First-principles data

According to HSE06, a (110) slab of SrLaO$_2$(O$_2$) [#8] (O-terminated, with O and Sr beneath, from the bulk band edges) has an ionization potential of 5.55 eV.
According to r2SCAN+rVV10 with HSE06 band edges, Li substituting for Zn (Li$_{\mathrm{Zn}}$) in CdZnTe$_2$ [#122] (in the growth that favours it most) has an energy of formation for net charge +1 with the electron chemical potential at the VBM of 1.38 eV, an energy of formation for net charge 0 with the electron chemical potential at the VBM of 0.92 eV and an energy of formation for net charge -1 with the electron chemical potential at the VBM of 0.97 eV.
According to r2SCAN+rVV10, Au$_2$TeSe [#8] has a formation energy per atom of -0.08 eV atom⁻¹.
At the HSE06 level, C substituting for O (C$_{\mathrm{O}}$) in silver nitrate [#161] shows a (0/-) defect level above the top of the valence band of 2.23 eV and a (0/-) defect level below the bottom of the conduction band of 1.35 eV.
At the r2SCAN with HSE06 band edges level, Tm on Ag's site in chalcopyrite AgInS2 [I-42d] (in the growth that favours it most) (remark: further charges may be stable) shows an energy of formation for net charge +2 with the electron chemical potential at the VBM of -0.24 eV, an energy of formation for net charge +1 with the electron chemical potential at the VBM of 1.13 eV and an energy of formation for net charge 0 with the electron chemical potential at the VBM of 2.58 eV.
According to r2SCAN+rVV10, AgIn$_3$P$_2$Se$_2$ [#115] has a formation energy per atom of -0.42 eV atom⁻¹.
According to r²SCAN, the (100) surface of W2Ga5 [P4/mbm] (ending in Ga over Ga and Ga) has a work function of 5.03 eV.
According to HSE06, interstitial Au diffusion in garnet YAG [#230] (1+ charge state) has a migration barrier for 3D diffusion of 0.86 eV.
At the r2SCAN+U level, Ba$_2$Ni$_3$O$_8$ (110) [#12] (O-terminated, with O and Ba beneath) shows an energy of the lowest unoccupied surface state below the CBM of 0.36 eV and a mean of the two principal surface stresses (tension positive) of 1.4 N/m.
According to HSE06, Mg substituting for Al (Mg$_{\mathrm{Al}}$) in WZ aluminum arsenide has a (0/-) defect level above the top of the valence band of 0.09 eV and a (0/-) defect level below the bottom of the conduction band of 2.30 eV.
As measured, the (110) surface of ZnS (F-43m) has an ionisation energy of 7.5 eV ((110) face, photoemission). At the HSE06 level, zinc-blende ZnS (110) [#216] (ZnS-terminated, with ZnS beneath, from the bulk band edges) shows an ionization potential of 6.76 eV.
At the r2SCAN+rVV10 level, La$_5$Si$_2$P$_2$ (110) [#64] (La-terminated, with La and Si beneath and, on the other side, La-terminated, with Si beneath) shows a mean specific surface energy of 1.18 J/m2 and a mean tensile surface stress averaged over in-plane directions of 1.4 N/m.
According to HSE06, a (001) slab of ferruccite (sodium tetrafluoroborate) [#63] (F-terminated, with NaBF$_2$ beneath, from the bulk band edges) has an electron affinity (EA) of 0.54 eV.
According to r²SCAN, Ba$_3$Ta$_4$O$_{12}$ (110) [#229] (terminated by half a layer of Ba$_2$Ta$_2$O$_2$, with 4 O beneath) has a mean of the two principal surface stresses (tension positive) of -1.4 N/m.
At the r²SCAN level, ScZr$_2$N$_3$ (10-11) [#164] (terminated by half a layer of N, with Zr, N and Sc beneath) shows a mean of the two principal surface stresses (tension positive) of 1.7 N/m.
At the r2SCAN+rVV10 level, vacancy-ordered double perovskite cesium tellurium bromide (110) (terminated by half a layer of Br, with Cs$_2$TeBr$_2$ beneath) shows a computed energy gap at the surface of 2.10 eV.
According to r2SCAN+rVV10, NbS2I2 [C2/m] has a formation energy per atom of -0.78 eV atom⁻¹.
At the r2SCAN+rVV10 with HSE06 band edges level, a Se antisite on the As site (Se$_{\mathrm{As}}$) in CsAsSe$_2$ [#61] shows a (0/-) defect level above the top of the valence band of 0.97 eV and a (0/-) defect level below the bottom of the conduction band of 1.03 eV.
At the r²SCAN level, calcium carbide (310) [#139] (CaC$_2$-terminated, with CaC$_2$ beneath) shows a mean of the two principal surface stresses (tension positive) of 0.4 N/m.
According to r2SCAN+rVV10, the (0001) surface of SiP [R-3m] (ending in P over Si, from the bulk band edges) has an ionization potential of 5.05 eV.
According to r²SCAN, SrAu$_2$Ga$_2$ (001) [#129] (terminated by half a layer of Sr, with Au beneath) has a work function of 2.16 eV.
According to HSE06, the (112) face of tetragonal double perovskite Sr2CdWO6 (top layer 2 O, then O, from the bulk band edges) has an electron affinity (EA) of 2.48 eV.
At the r²SCAN level, C14 NbMn$_2$ (10-11) (terminated by half a layer of Mn, with 2 Mn beneath) shows a Δz of surface Mn (positive away from the slab center) of -0.12 Å.
At the r2SCAN with HSE06 band edges level, Cl substituting for O (Cl$_{\mathrm{O}}$) in strontium nitrate [#205] shows a free-to-bound emission linewidth at room temperature (hole capture in charge state -1) of 0.75 eV.
According to HSE06, Pb$_3$P$_2$S$_8$ (110) [#198] (S-terminated, with half a layer of Pb$_2$S$_4$, S, P, S, Pb, Pb and S beneath, from the bulk band edges) has an ionization potential of 6.39 eV.
According to r2SCAN with HSE06 band edges, a Te antisite on the In site (Te$_{\mathrm{In}}$) in indium tellurate [#150] (site 3f at 0.71 0 0.5) (remark: further charges may be stable) has a ZPL energy for hole capture by the +1 charge state of 1.77 eV, a lattice reorganization energy λ (h⁺ capture, initial q = +1) of 0.82 eV, a mean energy of the phonons coupled to hole capture by a centre of charge +1 of 62 meV, a Huang–Rhys factor S (lower bound, hole capture, q = +1) of 13.1, a ΔE$_b$ (classical, nonradiative hole capture, q = +1) of 0.28 eV and a peak photon energy emitted if hole capture by the +1 charge state is radiative of 0.95 eV.
According to r2SCAN+rVV10 on a learned potential's paths, Bi vacancy hopping in BiSbS$_3$ [#62] (ion charge: 3, path: the easiest) has a migration energy barrier of 1.39 eV.
According to r²SCAN, the (111) surface of Heusler Ni2TiGa [Fm-3m] (ending in half a plane of Ni over Ga) has a work function of 4.27 eV.
According to r2SCAN with HSE06 band edges, interstitial Mg (Mg$_{\mathrm{i}}$) in Mg$_2$VN$_3$ [#36] (remark: further charges may be stable) has a (2+/+) defect level above the top of the valence band of 2.10 eV and a (2+/+) defect level below the bottom of the conduction band of 0.96 eV.
At the r²SCAN level, a CeAu4Cd2(110) slab [No. 139] (top layer half a plane of Au, then CeAu2) shows a work function of 4.08 eV.
At the r²SCAN level, a neutral Ca vacancy (V$_{\mathrm{Ca}}$) in CaCo$_2$Ge$_2$ [#139] (Ca-rich) shows a ΔE$_f$ without atomic relaxation of 3.51 eV and a total magnetic moment change ΔM of 0.0 Bohr magnetons.
According to r²SCAN, Sr$_3$Mg$_2$Cu$_2$As$_4$ (10-12) [#164] (terminated by half a layer of Sr, with Cu beneath, from the bulk band edges) has an electron affinity (EA) of 2.03 eV.